First-principles data

Within AM05, rhombohedral ZnGa4As4S (No. 160) (remark: doubtful: it includes the strain energy of another functional's geometry) is found to have a formation energy of -0.4 eV per atom.
Within HSE06 hybrid DFT, cubic VRh (No. 221) is found to have a magnetic moment of 1.0 μB per atom.
Experimentally, YNbO4 (C2/c) has an optical gap of 4.3 eV (luminescence excitation spectrum). Within GLLB-SC, tetragonal YNbO4 (I41/a) is found to have a calculated smallest direct gap of 6.709 eV.
Sr2CoZnO2Se2 (P3m1) was studied in PBEsol+SOC (remark: not the ground state; doubtful: the gap is so narrow that the bands may be crossed or inverted), where its calculated band gap equals 0.1 eV.
In experiments on unstrained NiTiO3 (R-3), the ordered moment is 2.25 μB (powder, for Ni, neutron diffraction). ilmenite NiTiO3 (No. 148) (uniaxial strain ∥ [0001]: -1.5%, transverse dimensions constant) was studied in r2SCAN meta-GGA (remark: not the ground state), where its largest spin moment on one atom equals 1.649 μB, its energy relative to the unstrained cell equals 2.069 meV/atom and its uniaxial stress, positive in tension equals -4.443 GPa.
monoclinic Ga2Al2As3Sb (No. 5) (biaxially strained by -3% in the (001) plane) was studied in DFT (PBEsol), where its calculated band gap equals 0.7 eV.
trigonal RbAgHfF6 (No. 149) was studied in DFT-LDA, where its calculated smallest direct gap equals 3.082 eV.
monoclinic Mg6Ti2NbPb3 (No. 12) was studied in HSE06 hybrid DFT, where its volume equals 20 Å³ per atom.
tetragonal AgHg2InSe4 (No. 121) was studied in r2SCAN meta-GGA, where its calculated band gap equals 0.0 eV.
InAl3P3As (Pmm2) (+0.75% biaxial strain in the (001) plane) was studied in r2SCAN meta-GGA, where its longest distance from In to its first shell of neighbours equals 2.538 Å and its strain normal to the (001) plane equals -0.764 %.
Within PBEsol+U+SOC, trigonal VInSbF6 (No. 143) (biaxially strained by -1% in the (0001) plane) is found to have a magnetic moment of 0.3 μB per atom.
Ni2GeO4 (Fd-3m) was studied in PET-OMat-S (machine-learned potential), where its volume equals 10 Å³ per atom.
RbCs5P2 (P3m1) was studied in TASK, where its calculated band gap equals 1.7 eV.
monoclinic TlSbF4 (No. 5) (biaxially strained by +2% in the (001) plane, cell otherwise fixed) was studied in HISS, where its lowest optical phonon at the zone centre (negative if imaginary) equals 35.39 cm⁻¹.
Within DFT-LDA, monoclinic Sr2Ca2MgCdAs2Sb2 (No. 8) (remark: doubtful: it includes the strain energy of another functional's geometry) is found to have an energy of mixing from SrCaMgAsSb and SrCaCdAsSb in the Cmc21 structure of 0.127 meV/atom.
Within vdW-DF3-opt2, rhombohedral Sb (No. 166) is found to have a lowest optical phonon at the zone centre (negative if imaginary) of 103.0 cm⁻¹.
tetragonal Y2AgAl7 (No. 115) was studied in r2SCAN meta-GGA, where its density equals 4.011 g/cm³, its mean distance to the nearest neighbour equals 2.673 Å, its lattice constant a equals 4.184 Å, its lattice constant c equals 11.22 Å and its mean distance from the Y site to its 16 nearest neighbours equals 3.353 Å.
Within TPSS, orthorhombic MnCrB2 (No. 38) (remark: doubtful: it includes the strain energy of another functional's geometry) is found to have a formation energy of -0.5 eV per atom.
Hg3MgSeTe3 (Pmm2) was studied in SOGGA (remark: without LO-TO splitting), where its highest zone-center phonon equals 253 cm⁻¹.
Cd3Pt6CoNi2 (C2/m) was studied in GAM, where its calculated band gap equals 0.0 eV.
When unstrained PtMn (P4/mmm) is measured, the volume is 14.66 Å³/atom (diffraction). tetragonal PtMn (No. 123) (biaxially strained by +0.75% in the (110) plane) was studied in r2SCAN meta-GGA, where its volume equals 15 Å³ per atom.
Within rev-vdW-DF2, tetragonal NiCoS2 (No. 115) (remark: not the ground state; doubtful) is found to have a formation energy of -0.4 eV per atom.
β-Sn (I41/amd) (-3.6% uniaxial strain along [100]) was studied in TM (remark: doubtful), where its energy relative to the unstrained cell equals -0.762 meV/atom.
monoclinic CuPtAg4 (No. 12) was studied in DFT-LDA, where its volume equals 15 Å³ per atom.
Experiment gives BN (P63/mmc) a highest zone-centre phonon of 1366 cm⁻¹ (hexagonal, AA' stacking, Raman spectroscopy). Within DFT-LDA, h-BN (remark: doubtful: the differences between the cells may be largely numerical noise or rounding; without LO-TO splitting) is found to have a highest zone-center phonon of 1387 cm⁻¹.
monoclinic MgNi2O3 (No. 12) was studied in optPBE-vdW, where its largest spin moment on one atom equals 1.361 μB.
Within r2SCAN meta-GGA, cubic Mn3Co (No. 221) (remark: doubtful) is found to have an elastic constant C44 of 237.1 GPa, a Poisson's ratio (Hill average) of 0.296, a longitudinal speed of sound in a polycrystal of 7.450 km/s, a transverse speed of sound in a polycrystal of 4.013 km/s and an elastic Debye temperature of 613.7 K.
cubic AgInC4N4 (No. 215) (pressurized to 1.5 GPa) was studied in DFT (PBEsol), where its volume equals 24 Å³ per atom.
Within DFT (PBEsol), tetragonal YPt2Cu (No. 123) is found to have a phonon-limited resistivity at 300 K of 8 μΩ cm.
As measured, Zn0.75Mg0.25S (alloy, P63mc) has a band gap of 3.95 eV (film, 300 K, optical transmission). cubic MgZn3S4 (No. 215) (biaxially strained by -4.5% in the (001) plane, cell otherwise fixed) was studied in GW (G0W0@r²SCAN), where its calculated band gap equals 4.3 eV.
Mg2Cd2Zn2TeSe5 (Pm) was studied in r²SCAN-L (remark: doubtful: it includes the strain energy of another functional's geometry), where its formation energy equals -0.9 eV per atom.
monoclinic In5GaAs2Bi4 (No. 5) (with the lattice vectors of In5GaAs2Sb4) was studied in DFT-LDA, where its density of states within about 0.4 eV of the Fermi level equals 0.077 states/eV per atom.